Calculated properties

LDA gives SnLa2Br2 (space group R-3m, no. 166) a calculated band gap E_g of 0.23 eV.

PBEsol gives Pt3Ag5 (space group Cmmm) an incompressibility of 170 GPa.

r2SCAN predicts that WTa3As4 (space group Pm, no. 6) has an electronic density of states near the Fermi level (within about 0.4 eV) of 0.368 states/eV per atom and a ΔE relative to the Cc configuration of -1.419 meV atom⁻¹.

PBEsol+D3(BJ) gives LuI3 (space group P63/m) (+3.6% shear strain between [0001] and [11-20]) (remark: doubtful: the differences between the cells may be largely numerical noise or rounding) a m_e* of 0.73 m₀.

r2SCAN+rVV10 gives In2Cu2NiRhZr2 (space group P-4m2, no. 115) an electronic density of states near the Fermi level (within about 0.2 eV) of 0.596 states/eV per atom.

PET-OMat-S (machine-learned potential) gives Pt5CoSi3 (space group I-4m2, no. 119) an elastic constant C44 of 55.49 GPa, a Hill-averaged Poisson ratio of 0.359, a polycrystalline longitudinal sound velocity of 4.630 km/s, a transverse acoustic velocity v_T in polycrystalline form of 2.172 km/s and a Θ_D (elastic) of 294.4 K.

optPBE-vdW predicts that Re3Fe (space group P63/mmc) (remark: doubtful) has a largest local magnetic moment (spin contribution) of 0.605 Bohr magnetons.

PET-OMat-S (machine-learned potential) predicts that Sn2Mg2STe3 (space group P4mm, no. 99) has an atomic volume of 28.4 Å³ per atom.

PBE0 predicts that LaTaN2O (space group Fmmm) (+1.5% biaxial strain in the (001) plane, other dimensions held) has a calculated minimum direct energy gap of 2.232 eV. Measurements on unstrained LaTaN2O (alloy, Imma) find a band gap of 2.0 eV (optical measurement).

PET-OMat-S (machine-learned potential) predicts that Co5Ir2 (space group R-3m, no. 166) (+2.25% (0001) biaxial strain) has an energy difference ΔE with respect to the unstrained lattice of 17.73 meV atom⁻¹ and a direction-averaged in-plane stress σ_ip (positive for tension) of 9.811 GPa.

r2SCAN predicts that In3Cu3Pd2 (space group P-62m, no. 189) has a formation energy from the elements of -0.19 eV/atom.

HISS predicts that AlAu (space group P2_1/m, no. 11) (uniaxial strain ∥ [001]: +0.5%) has an atomic volume of 16.9 Å³ per atom.